## ScAlO3 (space group R-3)
HSE06 results
calculated direct gap Eg^dir: 6.47 eV

## InSe (space group #139)
HSE06+D3 results
calculated band-gap energy: 0.1 eV
measured: InSe (layered): band gap = 1.29 eV (indirect)

## Ta2Ge (space group #140), without spin polarization
r2SCAN results
heat of formation: -0.3 eV atom⁻¹

## YF3 (space group Pm-3m)
HSE06, on the structure from r2SCAN results
high-frequency dielectric constant (HSE06): 1.83
measured: YF3 (Pnma): electronic permittivity = 2.453 (along c, 295 K, polarized infrared reflectance)

## MnPd19 (space group #123)
r2SCAN results
heat of formation: -0.1 eV atom⁻¹

## Mg6Pt(110) surface (space group #63)
r2SCAN results
surface energy γ: 0.8 J/m2

## B6As (space group R-3m)
HSE06 results
a-axis lattice thermal conductivity at room temperature (BTE, HSE06): 163.17 W/m-K
bb component of the lattice thermal conductivity tensor at room temperature (BTE with HSE06 force constants): 163.17 W/m-K
κL along c at room temperature (HSE06, phonon BTE): 132.22 W/m-K
phonon mean free path at which the normalized cumulative κL reaches 0.5 (BTE with HSE06, T = 300 K): 631.2 nm
directionally averaged lattice thermal conductivity κL of the isotopically pure crystal at room temperature from the HSE06 phonon BTE: 165.58 W/m-K
4ph share of the total scattering rate of heat-carrying phonons at room temperature (HSE06 phonon BTE): 1.0 %
measured: thermal conductivity = 1.2 W/(cm K), or 120 W/(m K) (boron carbide type, rhombohedral, 300 K, crystal orientation not reported)

## luzonite-type InGa3N4
HSE06 results
frequency of the highest optical mode at Γ calculated with the HSE06 hybrid functional, neglecting LO–TO splitting: 684 cm-1
integrated molar absorption coefficient of the strongest IR line at the HSE06 level: 7434 km/mol per formula unit
total IR intensity per unit volume (HSE06): 76.03 km/mol per Å³
relative contribution of the most intense peak to the total infrared intensity at the HSE06 level: 99 %
wavenumber of the most intense infrared band calculated with HSE06: 520 cm-1

## SrLaMnSbO6 (space group Pc), (011) surface
r2SCAN+U results
remark: may be polar
surface energy γ: 1.3 J/m2

## Cu4AgSn (space group #216)
r2SCAN results
heat of formation: 0.1 eV atom⁻¹

## Sc2TeS2(011) surface (space group #71)
r2SCAN results
surface energy γ: 0.4 J/m2

## OsB (space group P-6m2)
r2SCAN results
mean atomic volume: 10 Å3/atom

## orthorhombic HoAlO3(001) surface
r2SCAN+rVV10 results
surface energy γ: 2.1 J/m2

## InSiSe3 (space group #162)
r2SCAN+rVV10 results
compression modulus: 33 GPa

## Lu2SiI2 (space group #166)
r2SCAN+D4 results
compression modulus: 25 GPa

## Ca3Ge2As4 (space group #14)
r2SCAN results
ε∞: 10.37